First-principles data

Crystal; Space group; Case; Method; Remark; Result; expt.
rock-salt BaS; Fm-3m; -0.75% biaxial strain in the (111) plane; GGA-PBEsol; -; "strain energy E_s 0.977 meV/atom; mean in-plane stress σ_∥ (positive = tensile) -0.554 GPa"; -
blue gold (AuIn₂); -; -; revPBE; -; ΔE_f -0.2 eV atom⁻¹; formation enthalpy = -18 kcal/mol (298.15 K)
fcc aluminum; -; +1% equibiaxial strain in (110); PET-OMAD-S (machine-learned potential); -; "strain energy E_s 1.442 meV/atom; mean in-plane stress σ_∥ (positive = tensile) 1.407 GPa"; -
zinc-blende ZnS; -; -; AM05; -; calculated bandgap energy 2.4 eV; band gap = 3.67 eV (zinc-blende, 298 K, direct, optical absorption)
InAlPAs; P3m1; +0.75% biaxial strain in the (0001) plane; PET-MAD-S 1.6+D3(BJ) (machine-learned potential); -; volume 24 Å3/atom; -
cubic boron arsenide; F4̄3m; -; PBE+D3(BJ); -; electron effective mass 0.30 m0; -
hexagonal AuGaO₂; P6₃/mmc; -; GGA-PBEsol; -; calculated bandgap energy 0.0 eV; -
orthorhombic osmium diboride; -; -; r²SCAN; -; "length of lattice vector a 2.877 Å; lattice constant b 4.685 Å; c 4.073 Å; density 12.81 g/cm^3; mean nearest-neighbour (NN) spacing 1.937 Å"; a = 4.673, b = 2.87, c = 4.079 Å (orthorhombic OsB2 type, single crystal, 100 K, Pmmn setting, single-crystal XRD, on the paper's own axes), density = 12.83 g/cm³ (orthorhombic, theoretical density)
tetragonal B₂NAs; P4̄m2; -; revPBE; -; ΔE_f 0.2 eV atom⁻¹; -
NbSiAs; P4/nmm; +1% biaxial strain in the (001) plane; GGA-PBEsol; doubtful; electron-phonon resistivity at 300 K 42 μΩ·cm; unstrained NbSiAs (P4/nmm): resistivity = 410 μΩ cm (300 K)
cubic strontium fluoride; Fm3̄m; P = 20 GPa; HSE06+D3(BJ); -; calculated bandgap energy 10.2 eV; -
B3 aluminum phosphide; -; -; GW (G₀W₀@LDA); -; calculated lowest direct band-gap energy E_dir 3.980 eV; smallest direct gap = 3.63 eV (zincblende, at zone centre, extrapolated to 0 K)
tetragonal Zr₂CN; P4/mmm; -; r²SCAN; -; "DOS near E_F (about ±0.2 eV) 0.230 states/eV per atom; average v_F 8.717 10⁵ m/s"; -
tetragonal YNi₂P₂; I4/mmm; -; r²SCAN; -; ΔE_f -1.1 eV atom⁻¹; -
tetragonal Li₂CN₂ (lithium cyanamide); I4/mmm; -; GGA-PBEsol; -; bulk modulus B_0 52 GPa; -
tetragonal IrCuAl₂; P4/mmm; -; r²SCAN; -; "lowest zone-center optical phonon frequency (negative if imaginary) 123.2 1/cm; phonon contribution to the basal-plane electrical resistivity at 300 K 11.18 μΩ·cm; c-axis electron-phonon resistivity at 300 K 9.192 μΩ·cm; λ_e-ph 0.401; electronic mean free path ℓ at 300 K 19.10 nm"; -
Ti₂CGa MAX phase; P6₃/mmc; -; vdW-DF-C09; doubtful: it includes the strain energy of another functional's geometry; ΔE_f -0.9 eV atom⁻¹; -
B3 zinc oxide; -; -; PBEsol on HSE06 bands + SOC; -; isotropically averaged electron mobility μ_e at 300 K 311.3 cm²/(V s); ZnO (wurtzite, P63mc): electron mobility = 200 cm²/(V s) (bulk)
CsInSe2; I4/mcm; -; rSCAN; -; calculated bandgap energy 2.2 eV; CsInSe2 (phase not stated): band gap = 2.81 eV
rhombohedral NaN₃ (sodium azide); R3̄m; initial structure: R3m; vdW-DF-C09; -; ΔE_f -0.4 eV atom⁻¹; formation enthalpy = 5.1 kcal/mol
A15 Nb₃Pb; Pm3̄n; -; GGA-PBEsol; -; volume 19 Å3/atom; volume = 18.30 Å³/atom (diffraction)
cubic Na3SbSe4; I-43m; +1.5% biaxial strain in the (001) plane; GW (G₀W₀@PBE); -; calculated bandgap energy 2.3 eV; -
orthorhombic BP (boron phosphide); Fmm2; -; HSE06; -; calculated lowest direct band-gap energy E_dir 1.327 eV; BP (F-43m): smallest direct gap = 4.25 eV (film, photo- and electroreflectance)
tetragonal Hf₂Pd; I4/mmm; -; GGA-PBEsol; -; electron-phonon resistivity at 300 K 16 μΩ·cm; -